Computed values

tetragonal Ba2Ni3PdP8 in P-4m2, No. 115 by HSE06 -> theoretical bandgap energy 0.00 eV
Zn2CdTe3 in Cmc21 by PBEsol -> cell volume per atom 29.8 Å^3/atom
CuZnInSe3 in Cm by MACE-MPA-0 (machine-learned potential) (remark: without LO-TO splitting) -> highest-frequency Γ mode without LO–TO splitting 223 cm^-1
trigonal Bi2Se3 (bismuth selenide) in P31c, No. 159, -1% biaxial strain in the (10-10) plane by HSE06 -> theoretical bandgap energy 1.23 eV [experimental value: unstrained Bi2Se3 (tetradymite, R-3m): band gap 0.27 eV (298 K)]
monoclinic PdSnSe4 in C2/m, No. 12, started as C2/m by SCAN+rVV10 -> formation energy per atom -0.35 eV per atom
cubic MgZrPdAg in F-43m, No. 216 by MS-B86bl -> cell volume per atom 18.2 Å^3/atom
tetragonal FeCu3Ni3 in I4mm, No. 107 by PET-OMat-S (machine-learned potential) -> bulk modulus K 165 GPa
rhombohedral Ag2HfTeO6 in R3, No. 146 by MGGAC -> theoretical direct band gap 1.512 eV
Sc3IrO6 in R-3 by HSE06 -> theoretical bandgap energy 3.87 eV
orthorhombic VTe3 in Cmcm, No. 63, at 1 GPa by r²SCAN+D3(BJ) -> density of electronic states g(E) within roughly 0.2 eV on either side of the Fermi level 0.445 states/eV per atom
Cs2Na2HfSe4 in C222, on the lattice of Cs2Na2HfTe4 by PBE0 -> theoretical direct band gap 4.008 eV
CuS in C2/m by OFR2 -> cell volume per atom 15.2 Å^3/atom [experimental value: CuS (P63/mmc): volume 16.96 Å³/atom (295 K, diffraction)]
Ba2In5Al3 in P-4m2, -0.75% biaxial strain in the (001) plane by MACE-MPA-0 (machine-learned potential) -> cell volume per atom 27.9 Å^3/atom
orthorhombic Ga6AsSb5 in C222, No. 21 by r²SCAN -> electron effective mass 0.02 m_0
BaAl2Ga2O7 in P63/m, at 6 GPa by HSE06 -> lattice constant a 4.955 Å, lattice parameter c 13.30 Å, mass density 5.199 g/cc, mean NN distance 1.867 Å, shortest Ba–neighbor distance in the first coordination shell 2.741 Å, distance from Ba to its farthest first-shell neighbor 2.861 Å
cubic PtAg3 in Pm-3m, No. 221, at 8 GPa by HSE06 (remark: doubtful: the k-mesh, or the interpolation on it, may be too coarse) -> density of electronic states g(E) within roughly 0.2 eV on either side of the Fermi level 0.263 states/eV per atom, average Fermi velocity 10.99 10⁵ m/s
phenanthrene (C14H10), at 1.5 GPa by rVV10 -> lowest ω_opt(Γ) (< 0 if imaginary) 44.26 cm^-1
monoclinic Ba4Sr3MgSi4 in Pm, No. 6 by HSE06 -> theoretical direct band gap 0.527 eV
trigonal Nb2Au4Cd3 in P-3m1, No. 164, on the lattice of Zr2Au4Cd3 by r²SCAN -> mean NN distance 2.869 Å, ⟨dNN⟩ (Nb site, 14-fold coordination) 3.116 Å
21R-silicon carbide, at 6 GPa by r²SCAN -> theoretical bandgap energy 2.22 eV [experimental value: SiC (21R, R3m) at ambient pressure: band gap 2.86 eV (4.2 K, indirect, exciton gap (exciton binding energy not added))]
orthorhombic Ta3MoSe8 in Imm2, No. 44, +0.5% uniaxial strain along [100] by r²SCAN+D3(BJ) -> distance from Mo to its farthest first-shell neighbor 2.556 Å, mean transverse strain ε_trans -0.104 %
orthorhombic C6H3I3 in P2_12_12_1, No. 19, at 4.5 GPa by r²SCAN+D3(BJ) (remark: without LO-TO splitting) -> highest-frequency Γ mode without LO–TO splitting 3204 cm^-1
hexagonal LaLuNi4Ga2 in P-6m2, No. 187 by HSE06 -> formation energy per atom -0.56 eV per atom
tetragonal Cr2N (dichromium nitride) in P4_2/mnm, No. 136 by HISS (remark: doubtful: it includes the strain energy of another functional's geometry) -> energy relative to the P-31m phase 82.61 meV per atom